First-principles data

orthorhombic C2FeMn5 (Pmn2_1, No. 31), pressurized to 6 GPa by MS0 → density of states within about 0.4 eV of the Fermi level 1.031 states/eV per atom
TiV2NiSi2 (R-3m) by PET-OMat-S (machine-learned potential) (remark: without LO-TO splitting) → highest zone-center phonon 371 cm-1
orthorhombic O3PbZn2 (Immm, No. 71) by HSEsol → lowest optical phonon at the zone centre (negative if imaginary) -163.9 cm⁻¹
trigonal Co8GaNb2Ni (P3m1, No. 156) by DFT (r2SCAN) → density of states within about 0.4 eV of the Fermi level 1.037 states/eV per atom, spin polarisation near the Fermi level -40.43 %, largest spin moment on one atom 1.844 μB
tetragonal GeLi2MnSe4 (I-42m, No. 121), up-up-down spin configuration by DFT (PBEsol) → largest spin moment on one atom 4.044 μB, energy relative to the parallel start -16.24 meV per Mn atom
monoclinic AuGeInS2Se2 (C2, No. 5), +0.8% uniaxial deformation along [100] by DFT (r2SCAN) → energy relative to the unstrained cell 0.363 meV/atom, uniaxial stress, positive in tension 0.650 GPa
tetragonal AgAl2LiSe4 (I-4, No. 82) by HISS → bulk modulus 50 GPa
tetragonal Co4Pt5Zn (P4/mmm, No. 123) by DFT (PBEsol) → longitudinal speed of sound in a polycrystal 4.914 km/s, transverse speed of sound in a polycrystal 2.628 km/s, elastic Debye temperature 370.2 K
tetragonal Au3CrPt4 (I4/mmm, No. 139) by MACE-MPA-0 (machine-learned potential) → volume 16 Å³/atom
tetragonal NNbV (P4/nmm, No. 129) by MACE-MPA-0 (machine-learned potential) → lowest optical phonon at the zone centre (negative if imaginary) 73.04 cm⁻¹
tetragonal Cu2Si2U (P4/nmm, No. 129) by mBEEF → density of states within about 0.2 eV of the Fermi level 0.896 states/eV per atom, spin polarisation near the Fermi level 65.10 %, largest spin moment on one atom 2.224 μB [experiment: Cu2Si2U (I4/mmm): ordered moment 2 μB (for U, neutron powder diffraction)]
tetragonal Ba4BiPS (I4mm, No. 107), pressurized to 1 GPa by PET-OMAD-S (machine-learned potential) → volume 39 Å³/atom
triclinic C4H5NO4S (P-1, No. 2), -1% (100) biaxial strain by r2SCAN+rVV10 → calculated band gap 3.9 eV
chalcopyrite silver aluminum sulfide, +2% (100) biaxial strain by DFT (PBEsol) → volume 21 Å³/atom [experiment: unstrained AgAlS2 (I-42d): volume 20.80 Å³/atom (diffraction)]
orthorhombic As2CdPb (Ama2, No. 40) by MACE-MPA-0 (machine-learned potential) → bulk modulus 45 GPa
tetragonal RuTi4 (I4/m, No. 87) by r2SCAN-L → calculated band gap 0.0 eV
monoclinic MgPbSn2Te4 (P2/m, No. 10) by DFT (PBEsol) → lowest optical phonon at the zone centre (negative if imaginary) 30.63 cm⁻¹
MgTaVO6 (Cm) by DFT (r2SCAN) (remark: doubtful) → hole mass (harmonic mean over directions) 2.105 m_e
monoclinic Al5As2GaP4 (Cm, No. 8) by DFT-LDA → volume 21 Å³/atom
rhombohedral Al2O6SnSr (R32, No. 155) by mBJ → calculated smallest direct gap 1.986 eV
monoclinic CoH6NaPb (Cm, No. 8) by DFT-LDA (remark: doubtful) → hole mass (harmonic mean over directions) 1.546 m_e
cubic O2P (Im-3, No. 204) by HSE06+D3(BJ) → onset of strong absorption (10 per μm) 5.688 eV, reflectance at 589 nm 8.269 %, refractive index at 589 nm 1.807, extinction coefficient at 589 nm 0.000, refractive index at 193 nm 2.073, extinction coefficient at 193 nm 1.310
orthorhombic CdCo6Li2Si3 (Cmmm, No. 65) by hybrid DFT (HSE06) → calculated band gap 0.0 eV
rhombohedral ordered Cd0.75Zn0.25S (R-3m, No. 166), pressurized to 8 GPa by MACE-MPA-0 (machine-learned potential) → volume 18 Å³/atom
monoclinic potassium tetratitanate (C2/m, No. 12), pressurized to 16 GPa by DFT-LDA → calculated band gap 3.3 eV [experiment: K2Ti4O9 (C2/m) at ambient pressure: band gap 3.54 eV (optical absorption edge)]
tetragonal AlCuTi4 (P4/mmm, No. 123) by EAM (force field) → volume 17 Å³/atom
rhombohedral Cs3F3O3Te (R3, No. 146) by DFT (PBEsol) → shear modulus (Hill average) 10.96 GPa, Young's modulus (Hill average) 29.48 GPa, elastic constant C11 46.70 GPa, elastic constant C12 27.02 GPa, elastic constant C13 26.02 GPa
MnNi3Al2 (P-3m1) by SevenNet-l3i5 (machine-learned potential) → elastic constant C44 36.81 GPa, Poisson's ratio (Hill average) 0.394, longitudinal speed of sound in a polycrystal 5.748 km/s, transverse speed of sound in a polycrystal 2.405 km/s, elastic Debye temperature 353.0 K
tetragonal FeZn (P4/mmm, No. 123) by MS-PBEl → magnetic moment 1.2 μB/atom
trigonal Mo3S2Se6V (P3m1, No. 156) by rev-vdW-DF2 → density 6.233 g/cm³, mean distance to the nearest neighbour 2.494 Å, lattice constant a 3.264 Å, lattice constant c 25.31 Å, mean distance from the Mo site to its 6 nearest neighbours 2.536 Å
tetragonal AlCuMg2Se4 (I-42m, No. 121) by DFT-LDA → formation energy -0.9 eV/atom
monoclinic Al2AsGa4Sb5 (C2, No. 5) by MACE-MPA-0 (machine-learned potential) (remark: without LO-TO splitting) → highest zone-center phonon 302 cm-1